Compound & Space group & Method & Remark & Maximum zone-center phonon frequency (no LO-TO splitting) [1/cm] & measured \\
\hline
BaY2O4 & Pnma & HSE06 & without LO-TO splitting & 579 & - \\
tetragonal Tl$_{2}$SeBr$_{2}$Cl$_{4}$ & I4/m & HSEsol & without LO-TO splitting & 289 & - \\
cubic ordered In$_{0.25}$Al$_{0.75}$As & P-43m & HSEsol & without LO-TO splitting & 375 & - \\
monoclinic ZrSnF$_{6}$ & P2/c & PBE0 & without LO-TO splitting & 562 & - \\
orthorhombic Ba$_{3}$Al$_{2}$Sb$_{4}$ & Pnma & HSEsol & without LO-TO splitting & 330 & - \\
monoclinic CaGeTe$_{2}$ & Pm & HSE06 & without LO-TO splitting & 184 & - \\
Sr3(BO3)2 & R-3c & r2SCAN & without LO-TO splitting & 1238 & - \\
orthorhombic SrZrO$_{3}$ & Pnma & HSE06 & without LO-TO splitting & 798 & - \\
Ca5Se4S & I-4m2 & HSEsol & without LO-TO splitting & 291 & - \\
Na2MgSi3O8 & P21 & HSE06 & without LO-TO splitting & 1107 & - \\
cubic Zn$_{2}$Ge$_{3}$O$_{8}$ & P4$_{3}$32 & r²SCAN0 & without LO-TO splitting & 812 & - \\
triclinic FeTiO$_{3}$ & P-1 & r²SCAN+U & without LO-TO splitting & 688 & FeTiO3 (ilmenite, R-3): highest zone-centre phonon 681.7 cm⁻¹ (300 K, Raman spectroscopy) \\
trigonal TmCuSe$_{2}$ & P3m1 & r²SCANh & without LO-TO splitting & 215 & - \\
SnHgRb$_2$Te$_4$ & I$\bar{4}$2m, tetragonal & HSEsol & without LO-TO splitting & 197 & - \\
orthorhombic ZrMoO$_{5}$ & Pnma & r²SCANh & without LO-TO splitting & 996 & - \\
cubic Ba$_{2}$ZnTeO$_{6}$ & Fm-3m & r²SCAN0 & without LO-TO splitting & 756 & - \\
cubic Ca$_{2}$Nb$_{2}$O$_{7}$ & Fd-3m & HSE06 & without LO-TO splitting & 895 & - \\
BaMg2S3 & Cmcm & r²SCAN+rVV10 & without LO-TO splitting & 411 & - \\
tetragonal Zn$_{3}$BeS$_{4}$ & I-42m & r²SCANh & without LO-TO splitting & 517 & - \\
tetragonal MgCdGa$_{4}$S$_{8}$ & P-4 & r²SCANh & without LO-TO splitting & 395 & - \\
Ba2Si3O8 & P21/c & r²SCAN0 & without LO-TO splitting & 1199 & - \\
orthorhombic LiMnVO$_{4}$ & Cmcm & r²SCAN+U & without LO-TO splitting & 873 & - \\
monoclinic Sr$_{2}$Ti$_{6}$O$_{11}$N$_{2}$ & C2/m & r²SCANh & without LO-TO splitting & 910 & - \\
BaZnO2 & P3121 & HSEsol & without LO-TO splitting & 652 & - \\
tetragonal MgHgCd$_{2}$S$_{4}$ & I-42m & r²SCANh & without LO-TO splitting & 347 & - \\
tetragonal AgCuCdSiSe$_{4}$ & I-4 & r2SCAN & without LO-TO splitting & 400 & - \\
hexagonal Li2O2 & P63/mmc & r2SCAN & without LO-TO splitting & 835 & highest zone-centre phonon 790 cm⁻¹ (powder, Raman) \\
monoclinic Ge$_{2}$VO$_{6}$ & C2/c & r²SCAN+U & without LO-TO splitting & 983 & - \\
ilmenite-type MgGeO$_{3}$ & R-3 & r2SCAN & without LO-TO splitting & 714 & highest zone-centre phonon 719 cm⁻¹ (powder, 293 K, Raman spectroscopy) \\
monoclinic K$_{2}$Sb$_{4}$O$_{11}$ & C2/m & r²SCANh & without LO-TO splitting & 872 & - \\
tetragonal AgInSiS$_{4}$ & I-4 & r²SCAN+rVV10 & without LO-TO splitting & 528 & - \\
orthorhombic LiSi$_{2}$N$_{3}$ & Cmc2$_{1}$ & r2SCAN & without LO-TO splitting & 1079 & - \\